Computed values

* WAsBr, sheet: r2SCAN meta-GGA (remark: without LO-TO splitting) maximum zone-center phonon frequency (no LO-TO splitting) 280 1/cm
* w-boron nitride (space group P6_3mc): DFT (PBEsol) (remark: without LO-TO splitting) maximum zone-center phonon frequency (no LO-TO splitting) 1116 1/cm [measured: BN (hexagonal, AA' stacking, P63/mmc): highest zone-centre phonon 1366 cm⁻¹ (Raman spectroscopy)]
* BaPbZr2O6 (space group Cm), -1.5% biaxial strain in the (100) plane: HSE06@PBE calculated lowest direct band-gap energy E_dir 5.354 eV
* WMoO6 (space group P4cc), -0.8% biaxial strain in the (001) plane: HSE06@PBE calculated electronic band gap 2.5 eV
* Ba2CaNb3O9 (space group Cmmm), +2% uniaxial strain along [100]: DFT (PBEsol) lattice constant a 5.843 angstrom, lattice parameter b 16.95 angstrom, c 4.031 angstrom, mass per unit volume 6.135 g/cm^3, mean nearest-neighbour (NN) spacing 2.177 angstrom, minimum first-shell distance around Ba 2.824 angstrom
* Ba2CaB2O6 (space group C2/m), -2% biaxial strain in the (001) plane: PET-OMAD-S (machine-learned potential) energy relative to the unstrained structure 7.000 meV/atom, avg. in-plane stress (+ = tension) -4.102 GPa
* Ga3ScO6 (space group R32): DFT (PBEsol) atomic volume 10 Å³/atom
* rutile vanadium dioxide (space group P4_2/mnm), +2.4% biaxial strain in the (001) plane, other dimensions held: DFT (PBE) mean nearest-neighbour (NN) spacing 1.932 angstrom, minimum first-shell distance around O 1.932 angstrom, longest O–neighbour distance in the first coordination sphere 2.010 angstrom
* ScPb2NbO6 (space group P4/mmm): HSE06 hybrid DFT calculated lowest direct band-gap energy E_dir 2.357 eV [measured: ScPb2NbO6 (alloy, Pm-3m): band gap 3.2 eV (optical absorption edge)]
* SrPbTiSnO6 (space group R3m), -0.75% uniaxial strain along [0001]: DFT (PBE) energy relative to the unstrained structure 0.495 meV/atom, uniaxial normal stress (compression negative) -1.403 GPa
* PbSi2C3 (space group P6_3mc), -3% biaxial strain in the (11-20) plane: PET-OMat-S (machine-learned potential) energy relative to the unstrained structure 27.76 meV/atom, avg. in-plane stress (+ = tension) -11.39 GPa
* alpha-cristobalite SiO2 (space group P41212), -1.5% uniaxial strain along [001]: Vashishta (force field) lowest ω_opt(Γ) (< 0 if imaginary) 55.26 1/cm
* Zn2V2CrO8 (space group Cmce): r2SCAN meta-GGA magnetization M 0.3 Bohr magnetons per atom
* aluminum nitride, +0.8% biaxial strain in the (10-10) plane: DFT-LDA mean clamped-ion dielectric constant 4.553 [measured: unstrained AlN (P63mc): electronic permittivity 4.6]
* TiTaNbCo9 (space group Amm2), -1% uniaxial strain along [100]: DFT (PBE) (remark: doubtful: the cells may be in different spin or electronic states, so their differences needn't come from the stated change) mass per unit volume 10.03 g/cm^3, ⟨ε_⊥⟩ -0.002 %
* lanthanum zirconate pyrochlore, +1.5% uniaxial strain along [001]: r2SCAN meta-GGA mass per unit volume 5.976 g/cm^3, mean nearest-neighbour (NN) spacing 2.173 angstrom, minimum first-shell distance around O 2.104 angstrom, longest O–neighbour distance in the first coordination sphere 2.346 angstrom, ⟨ε_⊥⟩ -0.421 % [measured: unstrained La2Zr2O7 (pyrochlore, Fd-3m): density 6.07 g/cm³ (single crystal, X-ray density, X-ray diffraction)]
* LiHgB2 (space group P-6m2), at 6 GPa: DFT (PBE) lattice constant a 4.286 angstrom, c 3.168 angstrom, mass per unit volume 7.550 g/cm^3, mean nearest-neighbour (NN) spacing 2.029 angstrom, average distance from the Hg site to its 3 nearest neighbors 2.474 angstrom
* NaLiLu2O4 (space group I-4m2): DFT (PBEsol) atomic volume 12 Å³/atom
* TaV2MoSe6 (space group R3), +2.25% biaxial strain in the (0001) plane, other dimensions held: DFT (PBE) (remark: doubtful) DOS near E_F (about ±0.2 eV) 0.408 states/eV per atom, largest single-site spin moment (m_max) 2.048 μ_B, energy relative to the unstrained structure 8.258 meV/atom, avg. in-plane stress (+ = tension) 2.941 GPa
* marcasite iron disulfide: DFT (PBEsol) lattice constant a 4.367 angstrom, lattice parameter b 5.333 angstrom, c 3.344 angstrom, mass per unit volume 5.115 g/cm^3, mean nearest-neighbour (NN) spacing 2.192 angstrom [measured: a = 4.445, b = 5.425, c = 3.386 Å (diffraction, on the paper's own axes), density 4.9 g/cm³ (marcasite)]
* Zr3Si3N8 (space group P-6): HSE03 calculated electronic band gap 3.0 eV
* KMgBi (space group P4/nmm): WC atomic volume 33 Å³/atom
* zinc orthostannate (space group Pbam), +1% biaxial strain in the (001) plane, other dimensions held: DFT (PBE) energy relative to the unstrained structure 2.053 meV/atom, avg. in-plane stress (+ = tension) 3.026 GPa
* Ga7P3Sb4 (space group R3m), +1% uniaxial strain along [0001]: DFT (PBEsol) lattice constant a 4.114 angstrom, c 71.49 angstrom, mass per unit volume 5.078 g/cm^3, mean nearest-neighbour (NN) spacing 2.474 angstrom, minimum first-shell distance around Sb 2.579 angstrom, longest Sb–neighbour distance in the first coordination sphere 2.671 angstrom
* MgAl2O4 spinel (space group Fd-3m): PBEsol+U calculated electronic band gap 5.2 eV
* TiSi (space group Cmmm), +4.5% biaxial strain in the (010) plane: PET-OMat-S (machine-learned potential) (remark: without LO-TO splitting) maximum zone-center phonon frequency (no LO-TO splitting) 326 1/cm
* Cs3LuCl3Br3 (space group R3m), at 1 GPa: DFT (PBEsol) (V − V_0)/V_0 -7.401 %
* CdZn3O4 (space group Cm), +2% uniaxial strain along [100], other dimensions held: PBE+D3(BJ) CBM effective mass 0.09 m_0
* Pb3SSe2 (space group C2/m): DFT-LDA E_form -0.5 eV per atom
* Sr2ZrSnO6 (space group P4/mmm): DFT (PBE) calculated lowest direct band-gap energy E_dir 2.410 eV
* YLuO3 (space group R3c), +1.5% uniaxial strain along [11-20]: DFT (PBEsol) lattice constant a 5.680 angstrom, c 14.76 angstrom, mass per unit volume 7.460 g/cm^3, mean nearest-neighbour (NN) spacing 2.187 angstrom, minimum first-shell distance around Lu 2.173 angstrom, longest Lu–neighbour distance in the first coordination sphere 2.296 angstrom
* D019 Ti3Ga (space group P63/mmc), +1.5% biaxial strain in the (0001) plane: DFT (PBEsol) ε_⊥ (normal to the (0001) plane) -0.926 %